compound & space group & case & functional & remark & volume [Å³ per atom] & observed \\
\hline
ordered Hf$_{0.5}$Zr$_{1.5}$Au$_{3}$In$_{3}$ & I$\bar{4}$2m, tetragonal & (001) plane strained biaxially by -0.8% & GGA-PBE & - & 20 & - \\
ordered Hf$_{0.5}$Ti$_{0.5}$IrSi$_{2}$ & Pm, monoclinic & at p = 6 GPa & GGA-PBEsol & - & 14 & - \\
ordered Sr$_{0.5}$Ca$_{0.5}$TiO$_{3}$ & I$\bar{4}$2m, tetragonal & uniaxial [110] strain of +0.5% & rigid-ion Morse (force field) & - & 12 & - \\
Sc3InGaN5 & Cm & - & GGA-PBEsol & - & 11 & - \\
AgCoSn & I4/mmm, tetragonal & - & r²SCAN & doubtful & 17 & - \\
PtNiGe & Pm, monoclinic & (010) plane strained biaxially by +1.6% & GGA-PBE & - & 14 & - \\
Ti4AlN3 & P63/mmc & -1% biaxial strain in the (0001) plane & WC & - & 11 & unstrained Ti4AlN3 (P63/mmc): volume = 11.33 Å³/atom (diffraction) \\
L21 Ni$_{2}$CuSn & - & - & GGA-PBE & - & 13 & volume = 13.05 Å³/atom (diffraction) \\